First-principles data

cubic PbZrO3 (Pm-3m), started as Pmmm
functional: revTPSS
mean atomic volume: 14 Å³/atom
lab value: PbZrO3 (Pbam): volume = 14.27 Å³/atom (100 K, diffraction)

tetragonal TiZrSr2O6 (P4/mmm), under 4 GPa pressure
functional: DFT-LDA
calculated direct band gap: 2.035 eV

B2 AuTi (Pm-3m)
functional: GGA-PBEsol
average nearest-neighbor distance: 2.791 Å
length of lattice vector a: 3.222 Å
⟨d⟩ from the Ti site to its 8 NNs: 2.791 Å
lab value: a = 3.254 Å (diffraction)

MoZrS4, free-standing 2D crystal, ε_biax = +1.2% in plane
functional: optB88-vdW
remark: doubtful: the gap is so narrow that the bands may be crossed or inverted
calculated direct band gap: 0.223 eV

tetragonal Cd4YAsO4 (P4/mmm)
functional: GGA-PBE
single-crystal elastic constant C44: 30.08 GPa
isotropic Poisson ratio (VRH): 0.326
longitudinal wave velocity of the polycrystalline aggregate: 4.402 km s⁻¹
transverse acoustic velocity vT in polycrystalline form: 2.236 km s⁻¹
Debye temperature from elastic constants: 287.9 K

monoclinic GaIn7As8 (Pm), biaxially strained by -2.25% in the (001) plane
functional: DFT-LDA
largest In–ligand distance in the first coordination shell: 2.619 Å
out-of-plane strain normal to (001): 1.454 %

monoclinic Ti2BiKO6 (C2/m)
functional: GGA-PBE
E_form: -2.4 eV/atom

monoclinic CuAu7 (C2/m)
functional: MACE-MPA-0 (machine-learned potential)
lowest ω_opt(Γ) (< 0 if imaginary): 42.55 cm-1

orthorhombic NbZrHf2O8 (Amm2)
functional: GGA-PBEsol
largest Hf–ligand distance in the first coordination shell: 2.397 Å

monoclinic TaScLi2S4 (P2/m), uniaxial strain ε = -1.5% along [010]
functional: PET-MAD-S 1.6 (machine-learned potential)
mean atomic volume: 17 Å³/atom

cubic AgCo (Pm-3m)
functional: GGA-PBE
magnetic moment: 0.8 μB per atom

orthorhombic Te2V2O9 (Fdd2), biaxially strained by +3% in the (001) plane
functional: PET-OMat-S (machine-learned potential)
total energy per atom referenced to zero strain: 3.622 meV/atom
⟨σ∥⟩ (tension positive): 1.280 GPa

cubic Zn4Li4AsP3 (P-43m)
functional: GGA-PBE
length of lattice vector a: 5.802 Å
ρ_calc: 3.887 g/cc
average nearest-neighbor distance: 2.504 Å

Y4Sb2S3 (P-43m)
functional: GGA-PBE
ρ_calc: 3.762 g/cc
average nearest-neighbor distance: 2.827 Å
length of lattice vector a: 6.746 Å
⟨d⟩ from the S site to its 4 NNs: 2.868 Å

hexagonal SnGe (P6_3/mmc)
functional: PET-OMat-S (machine-learned potential)
arithmetic mean of the Voigt and Reuss shear moduli: 11.23 GPa
VRH Young's modulus: 31.11 GPa
energy relative to the C2/m phase: 51.60 meV/atom

orthorhombic Sn2AuCu5 (Amm2)
functional: SevenNet-0 (machine-learned potential)
mean atomic volume: 15 Å³/atom

trigonal AlInYN3 (P3m1)
functional: GGA-PBEsol
conduction-band effective mass: 0.43 mₑ

zinc aluminate spinel (Fd-3m)
functional: DFT-LDA
calculated direct band gap: 3.723 eV

Ga2NAs (P3m1), -1.2% biaxial strain in the (0001) plane
functional: GGA-PBEsol
length of lattice vector a: 3.528 Å
c lattice constant: 6.060 Å
ρ_calc: 5.804 g/cc
average nearest-neighbor distance: 2.083 Å
smallest first-neighbour distance of nitrogen: 1.948 Å
largest N–ligand distance in the first coordination shell: 2.100 Å

tetragonal CdRbSb (P4/nmm), ε_biax = +2.4% in the (001) plane, all other strains zero
functional: PET-OMAD-S+D3(BJ) (machine-learned potential)
total energy per atom referenced to zero strain: 6.932 meV/atom
⟨σ∥⟩ (tension positive): 1.404 GPa

B2 RuGa (Pm-3m)
functional: GGA-PBEsol
mean atomic volume: 13 Å³/atom
lab value: volume = 13.64 Å³/atom (diffraction)

cubic TiGe (Fm-3m), fixed ZrGe cell
functional: DFT-LDA
average nearest-neighbor distance: 2.681 Å
⟨d⟩ from the Ti site to its 6 NNs: 2.681 Å

rhombohedral Al3GaO6 (R3)
functional: HSE06@PBE
calculated band gap: 6.3 eV
lab value: Al3GaO6 (alloy, R-3c): band gap = 7.88 eV (film, XPS energy-loss onset)

trigonal AgK2Br3 (P-3m1)
functional: PET-MAD-S 1.6 (machine-learned potential)
lowest ω_opt(Γ) (< 0 if imaginary): 42.38 cm-1